DFT results

Calculations on Ba4(O2)Br6 [P63mc] with r²SCAN+rVV10, from the elastic constants yield a polycrystalline longitudinal sound velocity of 3.05 km s⁻¹, a v$_t$ (polycrystal) of 1.49 km s⁻¹ and a Θ$_D$ (elastic) of 158 K.

With DFT (r2SCAN), we obtain for NbNS [P2$_1$/m, no. 11] a high-frequency dielectric constant ε$_∞$ (r2SCAN) of 11.88.

Calculations on Rb$_2$WO$_6$Te [R3m, no. 160] with DFT (r2SCAN) yield an E$_{form}$ of -1.9 eV atom⁻¹.

Calculations on γ-Sr$_2$GeSe$_4$ with r²SCAN+rVV10 yield an E$_{form}$ of -1.5 eV atom⁻¹.

Calculations on BeCs$_4$P$_2$ [R$\bar{3}$m, no. 166] with r²SCAN+rVV10, at 300 K with vibrations yield a vibrationally corrected r²SCAN volume at 300 K of 40.60 Å3/atom.

With r²SCAN, from the optical spectrum, we obtain for ScBeB [P63/mmc] a free-carrier plasma energy of 3.84 eV.

With AMSET (r²SCAN's bands fitted to HSE06's, with spin-orbit coupling), we obtain for AlZn$_2$CuS$_4$ [I$\bar{4}$, no. 82] (temperature: 300, bands: hse06, carriers: holes, doping: 19) a μ$_h$ (AMSET, 300 K) of 30 cm²/Vs, a second-best-axis μ$_p$ at 300 K computed with AMSET of 32 cm²/Vs, a relative contribution of polar optical phonons to hole scattering in the pure crystal at 300 K of 93 %, an intrinsic hole–polar-phonon scattering rate at 300 K of 55.2 per ps, a hole mobility at p = 10¹⁹ cm⁻³ and 300 K (AMSET) of 21 cm²/Vs and an AMSET electrical conductivity at 300 K for a hole concentration of 10¹⁹ cm⁻³ of 34 S/cm.

With perturbation theory (r²SCAN), we obtain for defect chalcopyrite Ga$_2$ZnTe$_4$ (temperature: 300, bands: hse06, carriers: holes, doping: 19) an ε$_∞$ used in AMSET of 8.9.

With DFT (PBEsol), we obtain for InTi$_3$N [Pm$\bar{3}$m, no. 221] a mean atomic volume of 14 Å3/atom.

With r²SCAN+rVV10, we obtain for K2PdP2 [Cmcm] a volumetric mass density of 3.41 g/cm^3, a cohesive energy of the solid of 3.10 eV atom⁻¹ and an electronic density of states at the Fermi level N(E$_F$) of 0.526 per eV per atom. When K2PdP2 (Cmcm) is measured, the density is 3.142 g/cm³ (K2PdAs2 type, X-ray).

With DFT (r2SCAN), we obtain for AlAuLi$_2$ [F$\bar{4}$3m, no. 216] an intermediate principal plasma energy normalized to the largest of 1.

With r²SCAN with independent particles and HSE06's gap, we obtain for K$_4$SeS [I4$_1$/amd, no. 141] an independent-particle electronic dielectric constant of 3.15, a constringence of 12.2, a spread of the absorption onset energy E$_{onset}$ between polarisations of 0.00 eV, a maximum theoretical power conversion efficiency (PCE) of a solar absorber layer 500 nm thick of 2.3 % and an optical absorption coefficient α at 589 nm of 0.00 per μm.

With DFT (r2SCAN), we obtain for MgPt5As [P4/mmm] a resistivity ρ at 300 K of 15 μΩ-cm.

Calculations on HgAu$_4$Na [F$\bar{4}$3m, no. 216] with linear response in PBEsol yield a λ$_{ep}$ of 0.43.

With DFT (r2SCAN), we obtain for Al$_2$Lu$_2$SrO$_7$ [Ima2, no. 46] an electronic dielectric constant of 3.16, a frequency of the softest optical mode at the Brillouin-zone center of 22 cm^-1 and a highest zone-centre phonon wavenumber with the longitudinal-optical (LO) correction of 892 cm^-1.

Calculations on AlNbTa$_6$ [Pmn2$_1$, no. 31] with DFT (r2SCAN) yield a net magnetic moment μ of 0.0 Bohr magnetons per atom.

With DFT (r2SCAN), we obtain for Li2MgTiO4 [I-4] a mean atomic volume of 11 Å3/atom.

With DFT (r2SCAN), we obtain for TlRh$_2$Sc [Fm$\bar{3}$m, no. 225] a ρ$_{ph}$(300 K) along the best-conducting direction (r2SCAN) of 11.38 μΩ-cm, a resistivity anisotropy ρ$_{max}$/ρ$_{min}$ (r2SCAN) of 1, a Ziman resistivity ρ$_e$-ph at T = 77 K (r²SCAN) of 1.95 μΩ-cm, a temperature coefficient of resistivity (TCR) due to electron-phonon scattering at 300 K, calculated with r2SCAN of 0.36 % per K, an electron mean free time in the Drude model at 300 K of 41.4 fs and a r2SCAN plasma frequency of 3.22 eV.

Calculations on PbSn$_4$SiO$_{12}$P$_2$ [Cc, no. 9] with r²SCAN+rVV10 yield a net magnetic moment μ of 0.0 Bohr magnetons per atom.

With DFT (r2SCAN), we obtain for SrVSbO6 [P312] an E$_{form}$ of -2.4 eV atom⁻¹.

Calculations on Zn$_4$Lu [I4/mmm, no. 139] with DFT (r2SCAN) yield a mean atomic volume of 17 Å3/atom.

With r²SCAN+D4, we obtain for CdO$_2$H$_2$ [Fdd2, no. 43] a calculated band gap of 2.4 eV. As measured, CdO2H2 (P-3m1) has a band gap of 4.45 eV (nanostructure, 40 nm, optical absorption).

With DFT (r2SCAN), we obtain for Au$_2$Ra$_3$ [R$\bar{3}$, no. 148] a net magnetic moment μ of 0.0 Bohr magnetons per atom.

Calculations on silver subfluoride (Ag2F) [P-3m1] with r²SCAN+rVV10 yield a volumetric mass density of 8.96 g/cm^3, a decomposition energy ΔE$_d$ (compound minus competing phases) of -54 meV atom⁻¹, a cohesive energy of the solid of 3.27 eV atom⁻¹ and an electronic density of states at the Fermi level N(E$_F$) of 0.11 per eV per atom. In the lab, it shows a density of 8.64 g/cm³.